DFT results

Crystal  Symmetry  Case  Functional  Remark  Result  expt.
As2GaIn5P4  P-4m2, tetragonal  neutral In vacancy defect (v_In) (next to 4 As), supercell size: 24 atoms, reference: pure elements  LDA  -  formation energy 3.3 eV  -
HfN5Y4  I4/m, tetragonal  B atom occupying a N lattice site (B_N) (next to 2 Hf and 4 Y), 1/15 substitution  PBEsol  -  density of states N(E) averaged over approximately EF ± 0.4 eV 0.145 states/eV per atom  -
Cd2Hg2SSe3  R3m, rhombohedral  Te atom occupying a Se lattice site (Te_Se) (next to 3 Cd and 1 Hg), 1/12 substitution  PBEsol  -  substitutional energy 0.4 eV  -
S2TeZn3  P6_3mc, hexagonal  -  PBEsol  without LO-TO splitting  highest optical phonon frequency at Γ 333 1/cm  -
Ge4IrRh(010) surface  I4_1/amd, tetragonal  8.3 Å thick  r2SCAN  -  density of states N(E) averaged over approximately EF ± 0.2 eV 0.480 states/eV per atom  -
Hf3N2O3  Cmc2_1, orthorhombic  C atom occupying a N lattice site (C_N) (3-fold site), 1/8 substitution  r2SCAN+D3(BJ)  -  net spin magnetisation per cell 1 μB; maximum spin magnetic moment on a single atom 0.488 μB  -
TaMoN  P4/nmm  Co substituting for Ta, 1 in 8  PBEsol  -  density of states N(E) averaged over approximately EF ± 0.4 eV 0.391 states/eV per atom; spin polarisation of the electronic states near the Fermi level -12.97 %; net spin magnetisation per cell 2.952 μB; maximum spin magnetic moment on a single atom 2.075 μB  -
Co4NiPd  P3m1, trigonal  -  HSE06  -  calculated energy band gap 0.0 eV  -
SiO2  P6322  Fe substituting for Si, 1 in 12  r2SCAN  doubtful  substitutional energy 6.9 eV  -
SnPb5S3Te2Se  Cm  -  PBEsol  -  calculated energy band gap 0.2 eV  -
Ag8Mn  I4/mmm, tetragonal  -  PBEsol  -  net magnetization 0.5 μB/atom  -
β-arsenic tritelluride  -  Ir atom occupying a Te lattice site (Ir_Te) (6-fold site), 1/21 substitution  HSE06+D3(BJ)  -  calculated largest energy gap near the Fermi level 0.286 eV; calculated occupied-unoccupied gap 0.000 eV  undoped As2Te3 (C2/m): band gap = 1.0 eV (298 K)
orthogersdorffite (nickel arsenic sulfide)  -  -  r2SCAN+rVV10  -  heat of formation -0.4 eV atom⁻¹  -
Cd4FeOTeSe3  P1  -  r2SCAN  -  maximum spin magnetic moment on a single atom 3.420 μB; Cd4FeOSe4–Cd4FeOTe4 mixing energy (I-4 endmembers as reference) 4.923 meV atom⁻¹  -
I6SnSr2  C2/m, monoclinic  two-dimensional (2D) nanosheet, 2 monolayers  LDA  -  effective mass of electrons 0.50 mₑ  -
ClSSc  Pmmn, orthorhombic  two-dimensional (2D) nanosheet, 1-layer  r2SCAN+D3(BJ)  -  effective mass of electrons 1.08 mₑ  -
Pt16Si9Zn2  P1, triclinic  far configuration  vdW-DF-cx  -  density of states N(E) averaged over approximately EF ± 0.4 eV 0.254 states/eV per atom  -
MgHgGe2As4  C2  -  PET-OMat-S (machine-learned potential)  -  average volume per atom 26 Å^3/atom  -
HfTiAuCu  P4mm  (110) surface, 9.3 Å film  r2SCAN+SOC  -  density of states N(E) averaged over approximately EF ± 0.2 eV 0.652 states/eV per atom  -
Fe2GaAl  Fm-3m  neutral Ga vacancy, 32-atom cell  HLE17  doubtful  net spin magnetisation per cell 33.81 μB  -
Ag2Zn8Ga  C2/m  -  PBEsol  -  average volume per atom 15 Å^3/atom  -
CuGaTe2  Fdd2  -  PBEsol  -  harmonic average of the effective mass of holes over crystal directions 0.111 mₑ  CuGaTe2 (I-42d): hole mass = 0.65 m_e (powder, doped, 300 K, density-of-states mass from measured Seebeck and Hall data)
Ga2LaZr2(100) surface  I4/mmm, tetragonal  4.3 Å thick  r2SCAN  -  mean nearest-neighbour (NN) spacing 2.686 Å; film thickness (nucleus to nucleus) 2.201 Å; shortest nearest-neighbor distance 2.481 Å  -
Pu2O2S  P-3m1  N substituting for S, 1 in 6  PBEsol  -  net spin magnetisation per cell 59 μB; maximum spin magnetic moment on a single atom 4.164 μB  -